Calculated properties

formula & symmetry & system & expt. & method & remark & result \\
\hline
Ca3SeC3 & Cmmm & +1% uniaxial strain along [010] & - & DFT (PBEsol) & - & atomic volume 21 Å3/atom \\
HfZr2GeO8 & Cmm2 & - & - & r2SCAN meta-GGA & - & crystallographic density Dx 6.548 g/cm^3; nearest-neighbor distance averaged over all atoms 1.985 Å; unit-cell edge length a 6.700 Å; cell parameter along the b axis 6.716 Å; c 6.330 Å; ⟨dNN⟩ (Zr site, 6-fold coordination) 2.101 Å \\
AuSb & P63/mmc & - & - & r2SCAN meta-GGA & - & in-plane ρλ product 9.983 10⁻¹⁶ Ω m²; ρ0λ along c 8.413 10⁻¹⁶ Ω m² \\
Nb2Ta2CN3 & P3m1 & - & - & r2SCAN meta-GGA & - & crystallographic density Dx 11.32 g/cm^3; nearest-neighbor distance averaged over all atoms 2.227 Å; unit-cell edge length a 2.967 Å; c 11.58 Å; ⟨dNN⟩ (Ta site, 6-fold coordination) 2.223 Å \\
Ta3W5 & Pmm2 & - & - & DFT (PBEsol) & - & bulk resistivity at room temperature 42 micro-ohm cm \\
MnSnAl & P42/mmc & on the lattice of MnGaAl & - & PBEsol+SOC & - & calculated energy gap 0.0 eV \\
KZn2InSe4 & I222 & - & - & DFT (PBEsol) & without LO-TO splitting & highest phonon wavenumber at q = 0 (without LO–TO splitting) 318 1/cm \\
HfRuTiSi2 & I-4m2 & - & - & HSE06 hybrid DFT & - & elastic stiffness constant C33 325.0 GPa; elastic stiffness constant C44 70.74 GPa; isotropic Poisson ratio (VRH) 0.343; vL (polycrystal) 5.776 km s⁻¹; speed of sound (shear waves, polycrystal) 2.824 km s⁻¹; Debye temperature from elastic wave velocities 377.5 K \\
Ga5P4Sb & I-4m2 & - & - & evGW0@r2SCAN & - & calculated energy gap 1.6 eV \\
SC16 GaAs & - & - & GaAs (F-43m): highest zone-centre phonon 267.5 cm⁻¹ (zone-centre TO phonon) & r2SCAN meta-GGA & without LO-TO splitting & highest phonon wavenumber at q = 0 (without LO–TO splitting) 254 1/cm \\
RhPdCuAl & F-43m & at 6 GPa & - & SOGGA & - & DOS near EF (about ±0.2 eV) 0.285 states/eV per atom; mean magnitude of the group velocity on the Fermi surface 6.097 10⁵ m/s \\
MoNi3 & Pmmm & - & - & MACE-MPA-0 (machine-learned potential) & - & formation energy per atom 0.0 eV atom⁻¹ \\
W2N & P63/mmc & +4.5% biaxial strain in the (10-10) plane & - & r2SCAN meta-GGA & - & lowest q = 0 optical phonon frequency ν_opt (minus sign if imaginary) 45.66 1/cm \\
CuAuSn & R-3m & - & - & HSE06 hybrid DFT & - & calculated energy gap 0.0 eV \\
In4AlN2P3 & R3m & - & - & r2SCAN meta-GGA & without LO-TO splitting & highest phonon wavenumber at q = 0 (without LO–TO splitting) 698 1/cm \\
AuCu4Ag & F-43m & - & - & DFT-LDA & - & DOS near EF (about ±0.2 eV) 0.327 states/eV per atom \\
ordered Mg0.25Hg0.5Zn0.25S & R3m & - & - & r2SCAN meta-GGA & - & crystallographic density Dx 5.478 g/cm^3; nearest-neighbor distance averaged over all atoms 2.435 Å; unit-cell edge length a 4.040 Å; c 39.82 Å; ⟨dNN⟩ (Mg site, 4-fold coordination) 2.450 Å \\
BaLiCuSi & R3m & on the lattice of BaPdCuSi & - & DFT (PBEsol) & - & in-plane ρλ product 16.87 10⁻¹⁶ Ω m²; ρ0λ along c 33.71 10⁻¹⁶ Ω m² \\
Ag10PtAu & Fmmm & - & - & HSE12s & - & calculated energy gap 0.0 eV \\
Zr2RhHg & P4/mmm & - & - & r2SCAN meta-GGA & doubtful: it relaxed to a cell whose proportions differ from the given one's by over 8%; without LO-TO splitting & highest phonon wavenumber at q = 0 (without LO–TO splitting) 204 1/cm \\
TiWGeSi3 & C2 & - & - & PET-OMat-S (machine-learned potential) & - & lowest q = 0 optical phonon frequency ν_opt (minus sign if imaginary) 138.7 1/cm \\
K2HfCl4Br2 & I4/m & on the lattice of Rb2HfCl4Br2 & - & r2SCAN+D3(BJ)-ATM & - & lowest q = 0 optical phonon frequency ν_opt (minus sign if imaginary) 28.57 1/cm; mean clamped-ion dielectric constant 2.842; direction-averaged n(0) 1.686; birefringence (ne − no) 0.045 \\
Pb5Se4Te & C2/m & - & - & DFT-LDA & - & arithmetic mean of the Voigt and Reuss shear moduli 33.39 GPa; Hill Young's modulus EH 83.65 GPa; isotropic Poisson ratio (VRH) 0.253; vL (polycrystal) 3.392 km s⁻¹; speed of sound (shear waves, polycrystal) 1.951 km s⁻¹; Debye temperature from elastic wave velocities 212.4 K \\
AgNa2YCl6 & R3 & on the lattice of KNa2YCl6 & - & SOGGA11-X & - & calculated energy gap 7.1 eV \\
Rb3YI6 & R-3 & - & - & HSE06 hybrid DFT & without LO-TO splitting & highest phonon wavenumber at q = 0 (without LO–TO splitting) 154 1/cm \\
Mg2Hg2SSe3 & P3m1 & - & - & r2SCAN meta-GGA & - & atomic volume 27 Å3/atom \\
ordered Cd0.8Zn0.2Se0.2Te0.8 & I-4m2 & - & - & HSE06 hybrid DFT & - & formation energy per atom -0.6 eV atom⁻¹ \\
SO2 & Aea2 & at 3 GPa & SO2 (Aea2) at ambient pressure: highest zone-centre phonon 1322 cm⁻¹ (infrared absorption) & r2SCAN+D3(BJ) & without LO-TO splitting & highest phonon wavenumber at q = 0 (without LO–TO splitting) 1311 1/cm \\
Na2AcYS4 & P2/m & at 3 GPa & - & HSE06 hybrid DFT & - & lowest q = 0 optical phonon frequency ν_opt (minus sign if imaginary) 61.41 1/cm \\
InGaAlN3 & Cm & +1.6% biaxial strain in the (010) plane, other dimensions held & - & r2SCAN meta-GGA & - & nearest-neighbor distance averaged over all atoms 1.963 Å; shortest bond length from Al to its first coordination sphere 1.903 Å; maximum first-shell bond length around aluminum 1.934 Å \\
Mg2HfIn & P4/mmm & - & - & r2SCAN meta-GGA & - & unit-cell edge length a 4.326 Å; c 4.492 Å; crystallographic density Dx 6.754 g/cm^3; nearest-neighbor distance averaged over all atoms 3.059 Å \\
SrTiPt2Ga & I-4m2 & -1.5% biaxial strain in the (001) plane & - & PET-OMAD-S (machine-learned potential) & - & lowest q = 0 optical phonon frequency ν_opt (minus sign if imaginary) 94.74 1/cm \\